| crystal | space group | case | theory | remark | result | expt. |
|---|---|---|---|---|---|---|
| cubic PbZrO3 | Pm-3m | - | revPBE | - | V/N 14.9 Å³/atom | PbZrO3 (Pbam): volume 14.25 Å³/atom (300 K, diffraction) |
| VTi3Si2Ge2 | Pmmm | - | PET-MAD-S 1.6 (machine-learned potential) | - | V/N 14.7 Å³/atom | - |
| Hf4ZrNbN6 | P3m1, No. 156 | - | PET-OMat-S (machine-learned potential) | - | single-crystal elastic constant C44 173.4 GPa; Voigt-Reuss-Hill Poisson ratio ν_VRH 0.276; vL (polycrystal) 6.074 km s⁻¹; S-wave velocity of the polycrystalline material 3.378 km s⁻¹; ΘD (elastic) 494.2 K | - |
| AgMn4O8 | R-3m, No. 166 | - | MS2 | doubtful: it includes the strain energy of another functional's geometry | E_form -1.75 eV atom⁻¹ | - |
| boron nitride | P-6m2, No. 187 | - | PET-MAD-S 1.6 (machine-learned potential) | doubtful: it includes the strain energy of another functional's geometry | E_form -1.41 eV atom⁻¹ | BN (phase not stated): formation enthalpy -254.4 kJ/mol (298 K) |
| NbTiSiGe | Pmmm, No. 47 | at 2.5 GPa | PBEsol | - | DOS near EF (about ±0.2 eV) 0.588 states/eV per atom; ⟨vF⟩ 4.670 10⁵ m/s | - |
| NiCo3Si8 | R-3m, No. 166 | at 7.5 GPa | PBE | - | calculated band gap Eg 0.00 eV | - |
| Sc6Cr2CN | Fm-3m, No. 225 | - | r2SCAN | - | DOS near EF (about ±0.2 eV) 0.432 states/eV per atom; spin polarization around the Fermi energy 27.27 %; max. atomic spin moment ms 4.210 Bohr magnetons | - |
| Hf2Sn2Se3S5 | Cm, No. 8 | +4.5% shear strain between [010] and [100] | TASK | - | calculated lowest direct bandgap 0.211 eV | - |
| Mo2CrN3 | P-6m2 | - | PBEsol | - | E_form -0.59 eV atom⁻¹ | - |
| VNbCN | P3m1, No. 156 | - | PBE | - | bulk resistivity × MFP, basal plane 10.07 10⁻¹⁶ Ω m²; ρλ figure of merit for c-axis transport 10.09 10⁻¹⁶ Ω m² | - |
| La2YLuO6 | P3m1 | -2.25% biaxial strain in the (0001) plane, other dimensions held | MACE-MPA-0 (machine-learned potential) | - | E_strain 16.07 meV per atom; avg. in-plane stress (+ = tension) -8.101 GPa | - |
| CaZnSn2O6 | R3, No. 146 | - | SevenNet-l3i5 (machine-learned potential) | - | single-crystal elastic constant C44 29.41 GPa; Voigt-Reuss-Hill Poisson ratio ν_VRH 0.325; vL (polycrystal) 5.450 km s⁻¹; S-wave velocity of the polycrystalline material 2.773 km s⁻¹; ΘD (elastic) 394.2 K | - |
| In4O4SSe | Pmmm | - | PBE | doubtful | DOS near EF (about ±0.2 eV) 0.025 states/eV per atom | - |
| GeGa2Te4 | I-4m2, No. 119 | - | PBE | - | DOS near EF (about ±0.2 eV) 0.611 states/eV per atom | - |
| MgGeO2 | P4mm, No. 99 | - | rev-vdW-DF2 | - | electron effective mass m* 0.73 m0 | - |
| HfZr2TiS8 | P-4m2, No. 115 | - | HSE06 | - | calculated lowest direct bandgap 1.230 eV | - |
| InGaTe2 | P4/mmm, No. 123 | - | PBEsol | - | DOS near EF (about ±0.2 eV) 0.447 states/eV per atom | - |
| Ca2ZrFeO6 | Fm-3m, No. 225 | on the lattice of Sr2ZrFeO6 | PBE | - | DOS near EF (about ±0.2 eV) 0.370 states/eV per atom; spin polarization around the Fermi energy -100 %; max. atomic spin moment ms 1.692 Bohr magnetons | - |
| B2 TaRu | Pm-3m, No. 221 | - | AM05 | - | V/N 15.4 Å³/atom | volume 16.19 Å³/atom (diffraction) |
| Sn2BiNbO6 | Pmm2 | - | revTPSS | - | calculated band gap Eg 1.63 eV | - |
| Al2AsSbO8 | P222, No. 16 | - | PBE+D3 | - | hole effective mass mh* harmonically averaged over directions 4.868 m0 | - |
| Hf3ZrSe8 | Amm2, No. 38 | -0.5% biaxial strain in the (001) plane | HSE06@PBE | - | calculated lowest direct bandgap 1.028 eV | - |
| GaAl6PAs6 | Imm2, No. 44 | +1.5% shear strain between [010] and [100] | PBE | - | average nearest-neighbour interatomic distance 2.464 angstrom; shortest bond length from Al to its first coordination sphere 2.417 angstrom; maximum first-shell Al–neighbour separation r_max 2.478 angstrom | - |
| bismuth sulfide | Pnma, No. 62 | - | LDA | - | calculated lowest direct bandgap 1.159 eV | Bi2S3 (Pnma): smallest direct gap 1.7 eV (electrodeposited film) |
| Ta2WMoSi8 | Cmm2, No. 35 | - | SCAN | - | DOS near EF (about ±0.4 eV) 0.237 states/eV per atom | - |
| RuCo | R-3m, No. 166 | - | r2SCAN | not the ground state | net magnetic moment μ 1.05 Bohr magnetons per atom | - |
| Hf4Al3C6 | P63/mmc, No. 194 | - | MACE-MPA-0 (machine-learned potential) | - | min. optical phonon freq. at Γ (imag. as negative) 31.59 cm⁻¹ | - |
| PrBiTe2Cl2 | P4mm | - | PBE+D3(BJ) | - | E_form -1.27 eV atom⁻¹ | - |
| BaMg14Ga | Amm2, No. 38 | +1% biaxial strain in the (010) plane | vdW-DF | - | DOS near EF (about ±0.4 eV) 0.463 states/eV per atom | - |
| MoSeTe | P-3m1, No. 164 | - | PBE+D3(BJ) | - | min. optical phonon freq. at Γ (imag. as negative) 31.18 cm⁻¹ | - |
| zircon-type hafnium silicate | - | +1.5% shear strain between [110] and [001] | PBEsol | without LO-TO splitting | highest phonon wavenumber at q = 0 (without LO–TO splitting) 1017 cm⁻¹ | unstrained HfSiO4 (I41/amd): highest zone-centre phonon 1022 cm⁻¹ (powder, Raman spectroscopy) |